formula, space group, system, theory, remark, result, expt.
TaMoRh3Co3, P-6m2, "neutral Mo-on-Co antisite, 24-atom cell, from the pure elements", r2SCAN meta-GGA, -, defect formation enthalpy ΔHf 0.63 eV, -
InGa4N5, Cm, -, HLE17, -, computed largest gap near EF 1.500 eV; computed gap between the highest occupied and lowest unoccupied levels 1.500 eV, "InGa4N5 (alloy, P63mc): band gap 2.58 eV (film, 51 nm, band-edge photoluminescence peak)"
Pt3Cu2, No. 83, "(110) surface plane, 12.9 Å film", rev-vdW-DF2, -, DOS within ~0.2 eV of EF 0.981 states/eV per atom, -
Ga2NP, -, "(110) film, about 9 Å thick (on the ordered crystal's own axes), with Sb for the outermost P", HSE06 hybrid DFT, -, computed E_gap 2.23 eV, -
Sc3Pd2, P4/mbm, "(100) surface, 7.3 Å film", DFT (PBEsol), -, work function φ 3.67 eV, -
ZrAuZn2, No. 63, -, DFT (PBEsol), -, computed E_gap 0.00 eV, -
NbVMo2, No. 225, -, r2SCAN meta-GGA, -, a-axis length 6.282 Å, -
Ga3BP4, No. 38, "B_i^0, 32-atom cell", r2SCAN meta-GGA, -, computed largest gap near EF 0.741 eV; computed gap between the highest occupied and lowest unoccupied levels 0.000 eV, -
CdP2, No. 33, "Pt_P (site 1 of 2), 1 in 32", DFT (PBEsol), -, computed largest gap near EF 0.903 eV; computed gap between the highest occupied and lowest unoccupied levels 0.000 eV, undoped CdP2 (phase not stated): band gap 2.02 eV
Ba2CuZn7, No. 115, "Ga_Zn (site 2 of 5), 7.14% Ga", HSE12s, -, DOS within ~0.4 eV of EF 0.507 states/eV per atom, -
MgZrTiO5, Cm, "neutral Zr vacancy (site 2 of 2), 48-atom cell, from the pure elements", HSE06 hybrid DFT, doubtful, defect formation enthalpy ΔHf 17.22 eV, -
CdZnO2, Pna21, "(010) surface, 13.7 Å film", r2SCAN meta-GGA, -, ionisation energy 5.96 eV, -
VHfNbC3, P3m1, "neutral V vacancy, 24-atom cell, from the pure elements", DFT (PBEsol), -, defect formation enthalpy ΔHf 6.15 eV, -
TaPt2, Cmcm, "(001) surface, 9.5 Å film", HSE06 hybrid DFT, doubtful: it includes the strain energy of another functional's geometry, surface energy per unit area 2.06 J/m², -
Rb2NaMnF6, No. 139, "(100) surface plane, 5.9 Å film", r2SCAN meta-GGA, -, max. atomic spin moment ms 3.386 μB, -
V3W3Mo, No. 2, "Fe_Mo, 1 in 4", HISS, -, DOS within ~0.4 eV of EF 0.519 states/eV per atom, -